Formula	Space group	System	Functional	Remark	Result	experiment
2H-WS2	P63/mmc	Ru substituting for W, 1 in 8	r2SCAN0	doubtful	computed maximum gap around the Fermi energy 0.744 eV; computed energy separation between the highest filled and lowest empty states 0.744 eV	undoped WS2 (P63/mmc): band gap 1.35 eV (indirect, bulk)
O1-NiO₂	#164	platinum on the nickel site (Pt_Ni), site fraction 1/9	HSE06+D3(BJ)	-	computed maximum gap around the Fermi energy 2.148 eV; computed energy separation between the highest filled and lowest empty states 2.148 eV	-
tetragonal cadmium aluminum telluride CdAl₂Te₄	#111	neutral aluminum on the cadmium site (Al_Cd), 28-atom supercell	DFT-HSE06	-	computed maximum gap around the Fermi energy 2.002 eV; computed energy separation between the highest filled and lowest empty states 0.000 eV	-
orthorhombic barium copper indium sulfide BaCu₃InS₄	#40	aluminum on the indium site (Al_In), site fraction 1/4	HSE12	-	computed maximum gap around the Fermi energy 2.637 eV; computed energy separation between the highest filled and lowest empty states 2.637 eV	undoped BaCu3InS4 (Ama2): band gap 2.02 eV (UV-vis diffuse reflectance)
rhombohedral scandium indium nitride Sc₄In₃N₇	#146	lutetium on the scandium site (Lu_Sc) (site 1 of 2), 6.25% Lu substitution	DFT-HSE06	-	computed maximum gap around the Fermi energy 3.012 eV; computed energy separation between the highest filled and lowest empty states 3.012 eV	-
monoclinic scandium indium chromium fluoride ScInCrF₆	#5	neutral fluorine interstitial (Fᵢ), 27-atom supercell	DSH	-	computed maximum gap around the Fermi energy 6.454 eV; computed energy separation between the highest filled and lowest empty states 6.454 eV; net spin magnetic moment per cell 11 μ_B; maximum atom-resolved spin moment 3.414 μ_B	-
monoclinic AgBO₂	#12	silicon on the boron site (Si_B), site fraction 1/8	LAK	-	computed maximum gap around the Fermi energy 1.734 eV	-
CdSn3O4	P21/m	N substituting for O (site 1 of 4), 1 in 16	HSE06+D3(BJ)	-	computed maximum gap around the Fermi energy 0.590 eV; computed energy separation between the highest filled and lowest empty states 0.000 eV	-
IrGeSe	P-1	neutral Se vacancy, 36-atom cell	DSH	-	computed maximum gap around the Fermi energy 0.437 eV; computed energy separation between the highest filled and lowest empty states 0.437 eV	-
tetragonal CdIn₂GeAs₄	#121	-	mTASK	-	computed maximum gap around the Fermi energy 0.553 eV; computed energy separation between the highest filled and lowest empty states 0.553 eV	-
orthorhombic CuGeO₃	-	-	LAK	not the ground state	computed maximum gap around the Fermi energy 1.315 eV; computed energy separation between the highest filled and lowest empty states 1.315 eV	band gap 3.5 eV (orthorhombic chain germanate, optical absorption)
MgZn2Se2Te	P3m1	Bi substituting for Se (site 4 of 4), 1 in 12	DFT-HSE06	doubtful: the run may have ended in a false, metastable or unconverged electronic or spin state	computed maximum gap around the Fermi energy 1.339 eV; computed energy separation between the highest filled and lowest empty states 0.000 eV; net spin magnetic moment per cell 0.000 μ_B; maximum atom-resolved spin moment 0.058 μ_B	-
Ba3SiO5	I4/mcm	Be substituting for Si, 1 in 4	r2SCAN+rVV10	-	computed maximum gap around the Fermi energy 3.453 eV; computed energy separation between the highest filled and lowest empty states 0.294 eV	-
trigonal PbBAsO₅	#144	neutral oxygen vacancy (V_O) (site 2 of 5), 24-atom supercell	PBEsol0	-	computed maximum gap around the Fermi energy 4.744 eV; computed energy separation between the highest filled and lowest empty states 4.744 eV	-
monoclinic Ba-Zn-Bi compound Ba₂ZnBi₂	#15	mercury on the zinc site (Hg_Zn), site fraction 1/6	HISS	-	computed maximum gap around the Fermi energy 0.578 eV; computed energy separation between the highest filled and lowest empty states 0.578 eV	-
CaH₂O₂-II	-	neutral oxygen vacancy (V_O) (4-fold site), 40-atom supercell	DFT-HSE06	-	computed maximum gap around the Fermi energy 5.745 eV; computed energy separation between the highest filled and lowest empty states 5.745 eV	-
monoclinic Te₃Se₄	#12	-	HSE06+D3(BJ)	-	computed maximum gap around the Fermi energy 0.234 eV; computed energy separation between the highest filled and lowest empty states 0.234 eV	-
tetragonal GeS₂	#122	nickel on the germanium site (Ni_Ge), site fraction 1/10	DFT-r2SCAN	-	computed maximum gap around the Fermi energy 1.718 eV; computed energy separation between the highest filled and lowest empty states 0.423 eV	undoped GeS2 (phase not stated): band gap 3.4 eV
tetragonal copper indium telluride CuInTe₂	#122	tantalum on the indium site (Ta_In), site fraction 1/8	DD-PBE0	-	computed maximum gap around the Fermi energy 0.236 eV; computed energy separation between the highest filled and lowest empty states 0.236 eV; net spin magnetic moment per cell 2 μ_B; maximum atom-resolved spin moment 1.201 μ_B	undoped CuInTe2 (I-42d): band gap 0.95 eV
triclinic barium silver fluoride BaAgF₅	#2	neutral fluorine vacancy (V_F) (site 2 of 5), 28-atom supercell	DFT-PBEsol	-	computed maximum gap around the Fermi energy 3.606 eV; computed energy separation between the highest filled and lowest empty states 0.503 eV	-
tetragonal tungsten oxide WO₃	#113	bismuth on the tungsten site (Bi_W), site fraction 1/8	mTASK	-	computed maximum gap around the Fermi energy 2.128 eV; computed energy separation between the highest filled and lowest empty states 0.000 eV	undoped WO3 (monoclinic, P21/c): band gap 2.8 eV
trigonal Ga₄Al₄TeSe₇	#156	neutral gallium vacancy (V_Ga) (site 4 of 4), 48-atom supercell	DFT (LDA)	-	computed maximum gap around the Fermi energy 0.463 eV; computed energy separation between the highest filled and lowest empty states 0.000 eV	-
orthorhombic calcium zirconium fluoride CaZrF₆	#67	strontium on the calcium site (Sr_Ca), site fraction 1/4	DFT-HSE06	-	computed maximum gap around the Fermi energy 8.662 eV; computed energy separation between the highest filled and lowest empty states 8.662 eV	-
baddeleyite TiO₂	-	tin on the titanium site (Sn_Ti), site fraction 1/8	DD-r2SCANH	-	computed maximum gap around the Fermi energy 4.197 eV; computed energy separation between the highest filled and lowest empty states 4.197 eV	undoped TiO2 (phase not stated): band gap 3.2 eV (pure)
triclinic Pb₅CdSe₃Te₃	#1	bismuth on the tellurium site (Bi_Te) (next to 1 Cd and 5 Pb), site fraction 1/6	DFT (LDA)	-	computed maximum gap around the Fermi energy 0.359 eV; computed energy separation between the highest filled and lowest empty states 0.000 eV	-
TlBiSSe	R3m	-	AM05	-	computed maximum gap around the Fermi energy 0.396 eV; computed energy separation between the highest filled and lowest empty states 0.396 eV	TlBiSSe (trigonal layered, hexagonal setting, S/Se disordered, R-3m): band gap 0.03 eV (2 K, infrared magneto-transmission)
monoclinic lanthanum copper sulfide LaCuS₂	#14	selenium on the sulfur site (Se_S) (3-fold site), site fraction 1/16	DD-RSH-CAM+SOC	-	computed maximum gap around the Fermi energy 2.365 eV; computed energy separation between the highest filled and lowest empty states 2.365 eV	-
orthorhombic Cs₄Au₂AsBi	#38	neutral arsenic vacancy (V_As), 32-atom supercell	DFT-HSE06	doubtful	computed maximum gap around the Fermi energy 0.921 eV; net spin magnetic moment per cell 1 μ_B	-
ilmenite CdSnO3	R-3	Sb substituting for Sn, 1 in 8	DFT-HSE06	-	computed maximum gap around the Fermi energy 2.453 eV; computed energy separation between the highest filled and lowest empty states 0.000 eV	undoped CdSnO3 (ilmenite, R-3): band gap 3.07 eV
tetragonal yttrium scandium indium nitride YSc₂In₃N₆	#123	neutral yttrium vacancy (V_Y), 48-atom supercell	DFT-PBEsol	doubtful: the moment doesn't fit the electron count, so bands are partly filled on this k-mesh	computed maximum gap around the Fermi energy 0.685 eV; computed energy separation between the highest filled and lowest empty states 0.000 eV	-
NiTa2O6	P42/mnm	Ag substituting for Ta, 1 in 8	DFT-HSE06	-	computed maximum gap around the Fermi energy 1.706 eV; computed energy separation between the highest filled and lowest empty states 0.894 eV; net spin magnetic moment per cell 8 μ_B; maximum atom-resolved spin moment 1.762 μ_B	-
m-HfO₂	-	rhodium on the hafnium site (Rh_Hf), site fraction 1/8	HSE12s	-	computed maximum gap around the Fermi energy 2.557 eV; computed energy separation between the highest filled and lowest empty states 2.557 eV; net spin magnetic moment per cell 1 μ_B; maximum atom-resolved spin moment 0.585 μ_B	undoped HfO2 (monoclinic, P21/c): band gap 5.8 eV